[PBEsol] Cs4NBr (P-43m): crystal density = 2.618 g/cm³, average nearest-neighbour interatomic distance = 2.892 Å, a = 7.349 Å, mean radius of the first coordination shell around the cesium site = 2.747 Å
[PBEsol] orthorhombic GaB3P4 (Amm2), Ima2 configuration: crystal density = 3.460 g/cm³, average nearest-neighbour interatomic distance = 2.014 Å, a = 3.341 Å, lattice constant b = 6.757 Å, lattice constant c = 9.611 Å
[r2SCAN] monoclinic HfSnSi2O8 (P2/m), Pm atomic arrangement with 67% mixed pairs: crystal density = 6.676 g/cm³, average nearest-neighbour interatomic distance = 1.838 Å
[rev-vdW-DF2] orthorhombic GaSb2BN4 (Pmm2): crystal density = 5.460 g/cm³, average nearest-neighbour interatomic distance = 1.763 Å, a = 3.049 Å, lattice constant b = 6.059 Å, lattice constant c = 6.257 Å, mean distance d_avg of the 3 nearest atoms from the Sb site = 2.183 Å
[LDA] rhombohedral PbGeSi4N8 (R3m): crystal density = 6.279 g/cm³, average nearest-neighbour interatomic distance = 1.873 Å, a = 5.673 Å, lattice constant c = 14.35 Å, mean distance d_avg of the 6 nearest atoms from the Pb site = 2.135 Å
[r2SCAN] PtGe2Te3 (Immm): crystal density = 8.312 g/cm³, average nearest-neighbour interatomic distance = 2.827 Å, a = 4.085 Å, lattice constant b = 5.800 Å, lattice constant c = 12.19 Å, mean distance d_avg of the 6 nearest atoms from the Pt site = 2.798 Å
[PBE] trigonal Zn2SeTe (P3m1): crystal density = 5.285 g/cm³, average nearest-neighbour interatomic distance = 2.533 Å, a = 4.208 Å, lattice constant c = 6.911 Å, mean distance d_avg of the 4 nearest atoms from the Zn site = 2.584 Å
[PBE+D3(BJ)] demicheleite-(Cl) (BiSCl): crystal density = 6.054 g/cm³, average nearest-neighbour interatomic distance = 2.730 Å, a = 7.779 Å, lattice constant b = 3.987 Å, lattice constant c = 9.780 Å, mean distance d_avg of the 2 nearest atoms from the Cl site = 2.920 Å; vs expt.: density 6.04 g/cm³ (298 K, X-ray), a = 7.751, b = 3.995, c = 9.992 Å (diffraction, on the paper's own axes)
[PBE] monoclinic zinc scandium aluminum oxide (Zn2ScAl3O8) (Cm): crystal density = 4.315 g/cm³, average nearest-neighbour interatomic distance = 1.916 Å, a = 17.09 Å, lattice constant b = 3.168 Å, lattice constant c = 5.501 Å, β angle of the conventional unit cell = 96.37 degrees
[PBE] TaSi2CGe2 (P3m1): crystal density = 6.029 g/cm³, average nearest-neighbour interatomic distance = 2.183 Å, a = 3.544 Å, lattice constant c = 19.97 Å, mean radius of the first coordination shell around the tantalum site = 2.079 Å
[PBEsol] spinel In2CdO4 (Fd-3m), biaxially strained by -1.5% in the (001) plane: crystal density = 7.045 g/cm³, average nearest-neighbour interatomic distance = 2.171 Å, minimum distance from Cd to its nearest neighbors = 2.187 Å, longest Cd–X distance (X = first-shell neighbor) = 2.187 Å, strain perpendicular to the (001) plane = 2.033 %; vs expt.: unstrained In2CdO4 (spinel, Fd-3m): density 6.92 g/cm³ (powder)
[PBE+D3(BJ)] rhombohedral LiAsO3 (R3m): crystal density = 2.850 g/cm³, average nearest-neighbour interatomic distance = 1.717 Å, a = 5.711 Å, mean distance d_avg of the 3 nearest atoms from the As site = 1.670 Å; vs expt.: LiAsO3 (C2/c): density 3.66 g/cm³ (single crystal, pycnometry)